{"formula": "cubic W2CrMn", "sg": "Fm-3m", "case": "lattice fixed to that of V2CrMn", "xc": "SOGGA11", "bulk modulus [GPa]": 365}
{"formula": "monoclinic ZrMoWO8", "sg": "Cm", "case": "pressurized to 6 GPa", "xc": "MACE-MPA-0 (machine-learned potential)", "volume [Å³ per atom]": 13.6}
{"formula": "tetragonal Ca2SnPbAsP", "sg": "P4mm", "case": "biaxially strained by +1% in the (001) plane", "xc": "r2SCAN meta-GGA", "strain normal to the (001) plane [%]": -0.402}
{"formula": "tetragonal RbZn4As3", "sg": "P4/mmm", "xc": "HSE06 hybrid DFT", "density [g/cm³]": 5.187, "mean distance to the nearest neighbour [Å]": 2.671, "lattice constant a [Å]": 4.180, "lattice constant c [Å]": 10.47, "mean distance from the Rb site to its 20 nearest neighbours [Å]": 3.975, "measured": "a = 4.171, c = 10.355 Å (200 K, diffraction)"}
{"formula": "C6H12Bi2O8", "sg": "P-1", "xc": "r2SCAN+D3(BJ)", "hole mass (harmonic mean over directions) [m_e]": 2.645}
{"formula": "monoclinic Sc2Ge2Se7", "sg": "C2/m", "xc": "r2SCAN meta-GGA", "energy of formation [eV per atom]": -0.83}
{"formula": "cubic NiRu", "sg": "Pm-3m", "xc": "HSE06 hybrid DFT", "theoretical band gap [eV]": 0.00}
{"formula": "hexagonal RhCo5", "sg": "P-62m", "xc": "PET-OMat-S (machine-learned potential)", "energy of formation [eV per atom]": 0.02}
{"formula": "KTlCdSnS4", "sg": "I222", "xc": "PBEsol+D3", "energy of formation [eV per atom]": -0.84}
{"formula": "cubic NiZnGe6N6", "sg": "Fm-3m", "xc": "PET-OMat-S (machine-learned potential)", "remark": "without LO-TO splitting", "top optical phonon [cm⁻¹]": 997}
{"formula": "monoclinic Sc5Pb4", "sg": "C2/m", "xc": "r2SCAN meta-GGA", "bulk modulus [GPa]": 66}
{"formula": "rhombohedral Ba2LaRuO6", "sg": "R-3", "case": "uniaxially strained by -1.6% along [1-100]", "xc": "DFT (PBEsol)", "volume [Å³ per atom]": 15.4, "measured": "unstrained Ba2LaRuO6 (P-1): volume 15.59 Å³/atom (diffraction)"}